DFT results

Formula  Space group  System  Functional  Remark  Result  experiment
orthorhombic PtMn3Ti4  #47  -  r²SCAN  -  average volume per atom 13.8 Å³/atom  -
monoclinic SiTe2  #15  temperature: 600, bands: hse06, carriers: electrons, doping: 19  perturbation theory (r2SCAN)  -  high-frequency dielectric constant used as input to AMSET 9.2  -
hexagonal InMgY  #189  -  phonons alone in r2SCAN, at 300 K  -  300 K mean free path of conduction electrons 25.65 nm; ρph(300 K) from r2SCAN with any SOC correction 36.18 uOhm cm  -
Sr2NiMoO6  I4/m  -  r2SCAN+U  -  Λ50 (r2SCAN+U phonon BTE, 300 K) 2.7 nm; Γ_4ph/Γ_total of heat-carrying phonons at 300 K (r2SCAN+U, BTE) 19.0 %  -
orthorhombic IrSrAs2  #63  -  r²SCAN  -  formation enthalpy -0.82 eV/atom  -
orthorhombic K3PS4 (001) surface  #62  -  r²SCAN  -  surface energy σ 0.25 J/m^2  -
tetragonal ordered Ta1.5Nb0.5Se  #99  dilute solid solution of tungsten  r2SCAN+rVV10  -  heat of solution of tungsten on the tantalum sublattice 0.48 eV; enthalpy of solution of W substituting for Ta at the solubility limit 0.72 eV; ΔV per W-for-Ta substitution -0.9 Å3  -
tetragonal KMoO5PCl  #129  -  r2SCAN+U  -  average volume per atom 17.0 Å³/atom  -
triclinic V11NiO18  #1  -  r²SCAN  -  average volume per atom 9.9 Å³/atom  -
rhombohedral Sn3Se4  #166  -  HSE06+D3  -  formation enthalpy -0.42 eV/atom  -
BiRhS  P213  -  HSE  -  lattice thermal conductivity along the most conductive direction at 300 K from the Boltzmann transport equation with HSE06 30.02 W m⁻¹ K⁻¹  -
rhombohedral GeSe  R3m  -  r2SCAN+rVV10  -  average volume per atom 22.9 Å³/atom  GeSe (Pnma): volume 22.91 Å³/atom (diffraction)
rhombohedral CaCoTiAs3O12  #161  -  r2SCAN+U  -  average volume per atom 14.0 Å³/atom  -
orthorhombic Cu2Pr2Ge3  #63  -  r²SCAN  4f moments left out  net magnetization 0.00 μ_B/atom  -
orthorhombic ordered CdTe0.75S0.25  #25  -  derived from AMSET without the carriers' screening of phonons (r2SCAN's bands fitted to HSE06's, with spin-orbit coupling), and from the phonons' Boltzmann equation (r2SCAN+rVV10)  -  peak n-type ZT at 600 K with the lattice thermal conductivity scaled from 300 K 0.158  -
tetragonal SnGaCuSe4  #82  -  r²SCAN  -  a-axis lattice thermal conductivity at 300 K (r2SCAN, phonon BTE) 4.95 W m⁻¹ K⁻¹; κ_lat,b (300 K, BTE, r2SCAN) 4.95 W m⁻¹ K⁻¹; lattice contribution to the c-axis thermal conductivity at 300 K from Boltzmann transport theory at the r2SCAN level 6.07 W m⁻¹ K⁻¹; r2SCAN BTE mean free path Λ50 at 50% thermal conductivity accumulation at 300 K 89.7 nm; mean κ_lat at 300 K with no phonon–isotope scattering (r2SCAN phonon BTE) 5.43 W m⁻¹ K⁻¹; four-phonon contribution to the total scattering rate of heat-carrying phonons at 300 K (BTE, r2SCAN) 10.5 %  -
HoFe2Ge2  I4/mmm  compare: elements  RPBE  4f levels left out  volume V from the Hammer–Hansen–Nørskov functional (RPBE) 17.03 Å³/atom; RPBE enthalpy of formation ΔHf at 0 K -0.418 eV/atom  -
monoclinic NaLiSi2O5·2H2O  #15  -  r²SCAN  -  bulk modulus B 53 GPa  -
hexagonal GaS  -  -  derived from AMSET without the carriers' screening of phonons (r2SCAN's bands fitted to HSE06's, with spin-orbit coupling), and from the phonons' Boltzmann equation (r2SCAN+rVV10)  -  peak n-type ZT at 600 K with the lattice thermal conductivity scaled from 300 K 0.106  -
orthorhombic In5P3S3  #25  -  HSE  -  formation enthalpy -0.47 eV/atom  -
cubic WZnSrBaO6  #216  -  HSE  -  calculated direct band gap 4.65 eV; calculated SOC-corrected band gap 4.52 eV; crystal density 7.29 g/cm3; decomposition energy (negative if stable) 16 meV/atom  WZnSrBaO6 (Fm-3m): band gap 3.5 eV (powder, 295 K, diffuse reflectance)
orthorhombic GeTe  #62  -  r2SCAN+rVV10  -  modulus of rigidity 14 GPa; Young's modulus (Y) 36 GPa  GeTe (R3m): shear modulus 23.4 GPa (ultrasonic pulse-echo time of flight); GeTe (rhombohedral, R3m): Young's modulus 58.5 GPa (ceramic, 300 K, derived from ultrasonic sound velocities)
rhombohedral TiBaO3  -  -  r2SCAN with the gap of HSE06, with independent particles  -  532 nm k value of the film 0.00; film n at 532 nm 2.30  -
Mg3Ni2O6  C2/m  -  Meep, on r2SCAN with the gap of HSE06  -  wire-grid extinction ratio (ER) at λ = 365 nm 6.8 dB; transmission of the wire grid at 365 nm 83 %  -